First-principles data

[HSE06 hybrid DFT] tetragonal RbGa2TiSbO8 in #84: calculated smallest direct gap = 4.03 eV
[HSE06 hybrid DFT] orthorhombic BeCr2O4 (beryllium chromite) in #62: calculated smallest direct gap = 4.66 eV, mass density = 4.68 g/cc, decomposition energy (negative if stable) = -21 meV/atom [measured: density = 4420 kg/m³, or 4.42 g/cm³]
[HSE06 hybrid DFT] orthorhombic ordered WSe1.5S0.5 in #62: calculated smallest direct gap = 1.90 eV, calculated band gap in the presence of spin-orbit coupling = 1.61 eV
[HSE06 hybrid DFT] β-AgI in P63mc: calculated smallest direct gap = 2.53 eV, calculated band gap in the presence of spin-orbit coupling = 2.25 eV [measured: band gap = 2.8 eV (wurtzite, 300 K), band gap = 2.8 eV]
[HSE06 hybrid DFT] orthorhombic RbAuTiO3 in #74: calculated smallest direct gap = 4.02 eV, calculated band gap in the presence of spin-orbit coupling = 3.83 eV, mass density = 4.18 g/cc, decomposition energy (negative if stable) = 80 meV/atom
[optB86b-vdW] RbNaAgSeCl in Cmc21: calculated smallest direct gap = 0.30 eV
[HSE06 hybrid DFT] orthorhombic SrSi6N8 in #31: calculated smallest direct gap = 3.59 eV
[r2SCAN meta-GGA] HfTa2Co2CuInSn2 in P3m1: calculated smallest direct gap = 1.05 eV
[HSE06 hybrid DFT] monoclinic MgV2O6 (magnesium metavanadate) in #15: calculated smallest direct gap = 4.49 eV
[HSE06 hybrid DFT] orthorhombic Cs4NbAlSb4 in #23: calculated smallest direct gap = 0.75 eV, calculated band gap in the presence of spin-orbit coupling = 0.69 eV
[HSE06 hybrid DFT] Mn2TiO5 in Cmc21: calculated smallest direct gap = 2.77 eV, decomposition energy (negative if stable) = 49 meV/atom
[HSE06 hybrid DFT] scheelite-type lanthanum arsenate: calculated smallest direct gap = 6.26 eV
[r²SCANh] NaSr4SnSe4 in I-4: calculated smallest direct gap = 1.91 eV, calculated band gap in the presence of spin-orbit coupling = 1.89 eV, mass density = 4.35 g/cc, decomposition energy (negative if stable) = 49 meV/atom
[HSE06 hybrid DFT] rhombohedral Sr3TeO6 (strontium orthotellurate) in #148: calculated smallest direct gap = 4.73 eV, calculated band gap in the presence of spin-orbit coupling = 4.59 eV
[HSE06 hybrid DFT] SmTiO2N in Pmn21 (remark: 4f levels left out): calculated smallest direct gap = 2.76 eV
[HSE06 hybrid DFT] monoclinic Ca2DyNbO6 in #7 (remark: 4f levels left out): calculated smallest direct gap = 5.51 eV
[HSE06 hybrid DFT] rutile SnO2 in P42/mnm: calculated smallest direct gap = 2.84 eV [measured: band gap = 3.5 eV (n-type electrode)]
[HSE06 hybrid DFT] triclinic Sr7Ru12O36(O2)2 in #2: calculated smallest direct gap = 1.46 eV
[HSE06 hybrid DFT] trigonal K2SbH in #144: calculated smallest direct gap = 2.00 eV, calculated band gap in the presence of spin-orbit coupling = 1.84 eV
[HSE06 hybrid DFT] GdSI in Pmmn: calculated smallest direct gap = 3.58 eV
[HSE06 hybrid DFT] tetragonal ordered Mg0.5Hg0.5S in #122: calculated smallest direct gap = 2.30 eV, calculated band gap in the presence of spin-orbit coupling = 2.29 eV
[HSE06 hybrid DFT] MgSn2F9 in P-1: calculated smallest direct gap = 4.44 eV, calculated band gap in the presence of spin-orbit coupling = 4.44 eV
[HSE06 hybrid DFT] tetragonal VO2Cl (vanadium dioxide chloride) in #85: calculated smallest direct gap = 2.85 eV
[HSE06 hybrid DFT] Ag2BiCuAl4O12 in Immm: calculated smallest direct gap = 2.36 eV, mass density = 6.83 g/cc